DFT results

formula & space group & system & expt. & functional & remark & result \\
\hline
Hf2GeSiO8 & #119 & - & - & PBEsol & - & electron effective mass m* 0.56 m₀ \\
CdZrO3 & R3c & - & - & AM05 & - & calculated smallest direct gap 2.583 eV \\
ZrNbSi2 & #26 & - & - & r2SCAN & - & density of states N(E) averaged over approximately EF ± 0.4 eV 0.428 states/eV per atom \\
A-site-ordered perovskite BaLaCo2O6 & #123 & +3% shear deformation between [001] and [110] & unstrained Ba0.5La0.5CoO3 (P4/mmm): saturation moment per atom 0.3 μB (5 K, SQUID magnetometry) & PBE & doubtful & net magnetization 0.44 μB per atom \\